Al5CoWTi3 (P4mm) was studied in PET-OMat-S (machine-learned potential), where its shear modulus (Hill average) equals 65.47 GPa, its Young's modulus (Hill average) equals 168.8 GPa, its elastic constant C11 equals 225.1 GPa, its elastic constant C12 equals 63.61 GPa, its elastic constant C13 equals 112.1 GPa and its elastic constant C33 equals 172.6 GPa. Ti3Cu4 (I4/mmm) (+0.75% uniaxial strain along [110]) was studied in PBEsol, where its density of states within about 0.2 eV of the Fermi level equals 0.555 states/eV per atom, its spin polarisation near the Fermi level equals 4.03 %, its largest spin moment on one atom equals 0.218 μB, its energy relative to the unstrained cell equals 0.381 meV/atom and its uniaxial stress, positive in tension equals 1.710 GPa. In experiments on unstrained Ti3Cu4 (I4/mmm), the ordered moment is 0.17 μB (single crystal, for Ti, 5 K, single-crystal neutron diffraction). guanajuatite (Bi2Se3) ((001) plane strained biaxially by -0.75%) was studied in GFN1-xTB (tight binding) (remark: doubtful: it relaxed to a cell whose proportions differ from the given one's by over 8%), where its volume equals 25.0 Å³ per atom. In experiments on unstrained Bi2Se3 (Pnma), the volume is 28.11 Å³/atom (diffraction). Within r²SCAN, GeF4 (C2/c) is found to have a theoretical smallest direct gap of 6.582 eV.